Simulation summary

[PET-OMat-S (machine-learned potential)] SnFe₃ (space group Pm-3m, #221): frequency of the lowest Γ-point optical mode (negative values denote imaginary frequencies) = 134.3 cm^-1
[GGA-PBE] TiGeO₄ (space group Cmmm, #65): Debye temperature (elastic) = 730.7 K
[GGA-PBEsol] Zn₅LiO₃F₅ (space group R3m, #160) (remark: doubtful): hole effective mass (harmonic mean over directions) = 1.394 m_0
[DFT-LDA] TaHfS₃Se (space group P3m1, #156), [1-100] axis strained uniaxially by -0.75%: electronic DOS in a window of about ±0.2 eV centered on the Fermi energy = 0.369 states/eV per atom
[r²SCAN] σ-AlTa₂ (space group P4₂/mnm, #136), P = 7.5 GPa: length of lattice vector a = 9.783 Å, lattice constant c = 5.128 Å, density = 13.16 g/cm^3, average nearest-neighbor distance = 2.620 Å, shortest Al–neighbor distance in the first coordination shell = 2.641 Å, longest Al–X distance (X = first-shell neighbor) = 3.021 Å; vs observed: AlTa2 (Nb2Al type, P42/mnm) at ambient pressure: a = 9.828, c = 5.232 Å; AlTa2 (P42/mnm) at ambient pressure: density = 12.774 g/cm³ (X-ray)
[HSE] CdSnSSe, 2D sheet, biaxial strain ε_∥ = +0.8% (remark: doubtful): conduction band minimum below the vacuum level = 3.38 eV
[GGA-PBE] tetragonal AIS: cell volume per atom = 25.2 Å³/atom; vs observed: volume = 24.16 Å³/atom (diffraction)
[DFT-LDA] SnPbGe2 (space group Pmm2): theoretical band-gap energy = 0.00 eV
[GGA-PBEsol] In3P2Sb (space group P3m1): formation energy = -0.11 eV/atom
[GGA-PBE] tetragonal perovskite barium titanium oxide, P = 2.5 GPa: length of lattice vector a = 3.989 Å, lattice constant c = 4.135 Å, density = 5.885 g/cm^3, average nearest-neighbor distance = 2.095 Å, shortest Ba–neighbor distance in the first coordination shell = 2.807 Å, longest Ba–X distance (X = first-shell neighbor) = 2.940 Å; vs observed: BaTiO3 (tetragonal perovskite, P4mm) at ambient pressure: a = 3.99, c = 4.03 Å (298 K, diffraction); BaTiO3 (tetragonal, P4mm) at ambient pressure: density = 6.08 g/cm³ (293 K)
[DFT-LDA] ordered Hf₀.₅Zr₀.₅O₂ (space group P-4m2, #115), (001)-plane biaxial strain: +2.4%: cell volume per atom = 11.1 Å³/atom
[PET-MAD-S 1.6 (machine-learned potential)] ordered Ga₀.₂₅In₀.₇₅N (space group Pm, #6): cell volume per atom = 14.4 Å³/atom